Calculated properties

Within DFT-PBEsol, zircon-type lutetium orthovanadate (under uniaxial strain of +2% in the [110] direction) is found to have a mean atomic volume of 13 Å³/atom. As measured, unstrained LuVO4 (I41/amd) has a volume of 12.80 Å³/atom (298 K, diffraction).
B$_{2}$NP in #122 (under uniaxial strain of -1% in the [100] direction) was studied in DFT-r2SCAN, where its mean atomic volume equals 9 Å³/atom.
MAX-phase Mn$_{2}$GaC was studied in DFT-PBEsol, where its mean atomic volume equals 11 Å³/atom.
Within DFT-r2SCAN, Rb$_{2}$PdP$_{2}$ in #63 is found to have a mean atomic volume of 29 Å³/atom.
Within DFT-HSE06, ordered FeAl$_{1.5}$Ga$_{0.5}$ in #5 ((001)-plane biaxial strain: +0.5%) is found to have a mean atomic volume of 12 Å³/atom.
Within DFT-PBEsol, β-yttrium disilicate is found to have a mean atomic volume of 13 Å³/atom. In the lab, it shows a volume of 12.91 Å³/atom (100 K, diffraction).
C40 CrSi2 in P6222 was studied in MS2, where its mean atomic volume equals 12 Å³/atom. As measured, it has a volume of 12.02 Å³/atom (diffraction).
Within OFR2, ordered W$_{0.5}$Mo$_{0.5}$Pt$_{2}$ in #123 (under uniaxial strain of +2.4% in the [001] direction) is found to have a mean atomic volume of 15 Å³/atom.
Co$_{4}$Si in #87 was studied in DFT-HSE06, where its mean atomic volume equals 11 Å³/atom.
Within rVV10, ZrSe$_{2}$Br$_{2}$ in #12 is found to have a mean atomic volume of 28 Å³/atom.
GaB$_{3}$Sb$_{2}$As$_{2}$ in #8 was studied in SOGGA, where its mean atomic volume equals 18 Å³/atom.
Within DFT-PBEsol, ordered Sn$_{0.5}$Ge$_{0.5}$ in #187 (under uniaxial strain of -1% in the [0001] direction) is found to have a mean atomic volume of 28 Å³/atom.
Within r2SCAN+D3(BJ)-ATM+SOC, YVS$_{4}$ in #2 is found to have a mean atomic volume of 25 Å³/atom.
Within r2SCAN+rVV10, Mg$_{3}$Pt$_{2}$ZnSi$_{2}$ in #156 is found to have a mean atomic volume of 16 Å³/atom.
PtZn$_{3}$ in #25 was studied in HSE12s, where its mean atomic volume equals 15 Å³/atom.
Within DFT-r2SCAN, Hg6ZnS2Se5 in R3m is found to have a mean atomic volume of 28 Å³/atom.
Cs$_{2}$HgCl in #63 was studied in DFT-r2SCAN, where its mean atomic volume equals 47 Å³/atom.
TlInMo$_{2}$O$_{8}$ in #164 was studied in DFT-HSE06, where its mean atomic volume equals 19 Å³/atom.
Nb$_{5}$Ni in #123 was studied in DFT (LDA), where its mean atomic volume equals 16 Å³/atom. In experiments on Nb5Ni (Fd-3m), the volume is 16.44 Å³/atom (diffraction).
MgZn3O4 in I4/mmm was studied in MACE-MPA-0 (machine-learned potential), where its mean atomic volume equals 10 Å³/atom.
Within BEEF-vdW, Bi$_{3}$Sb$_{2}$S in #164 is found to have a mean atomic volume of 31 Å³/atom.
Within DFT-r2SCAN, GaB$_{2}$Sb$_{3}$ in #156 is found to have a mean atomic volume of 21 Å³/atom.
SnFBr in C2/m (at 8 GPa) was studied in r2SCAN+rVV10, where its mean atomic volume equals 19 Å³/atom.
BaSr$_{2}$Zn in #139 was studied in DFT-r2SCAN, where its mean atomic volume equals 44 Å³/atom.